First-principles data

When ZnP2 (P43212) is measured, the band gap is 2.1 eV (single crystal, indirect gap). Calculations on ZnP2 in No. 98 with TPSS yield a calculated VBM–CBM gap of 0.93 eV.
With SevenNet-l3i5 (machine-learned potential), we obtain for CoMoNb2 in No. 123 (uniaxial strain ∥ [001]: +3.6%, transverse dimensions constant) a strain energy per atom of 14.11 meV atom⁻¹ and a uniaxial tensile stress (negative in compression) of 7.538 GPa.
With HLE17, we obtain for ordered AlP0.25As0.75 in No. 25 (remark: doubtful) a mh* (harmonic average over directions) of 0.320 m_0.
With HSE06+D3, we obtain for HfS3 in No. 11 (under uniaxial strain of +1% in the [100] direction) a minimum optical phonon frequency ω_min at the Γ point (imaginary modes negative) of 68.38 cm-1.
Calculations on Zn2Hg2BeTe5 in No. 160 with PET-OMat-S (machine-learned potential) yield an incompressibility of 40 GPa.
With DSH, we obtain for TiLiCsF6 in No. 149 a calculated VBM–CBM gap of 11.28 eV.
With r²SCAN+D3(BJ)-ATM, we obtain for ordered MgScMo0.5W0.5O4 in No. 12 (15 GPa) (remark: not the ground state) a volume per atom of 10.7 Å³ per atom.
Calculations on Co6Zn3SiGe2 in Cmmm with PBEsol+DMFT yield a largest long-lived d-shell local moment in the paramagnetic state of 0.180 Bohr magnetons, a largest unscreened (instantaneous) d-shell local moment of 1.332 Bohr magnetons and a ratio of the quasiparticle effective mass to the band mass of 1.451.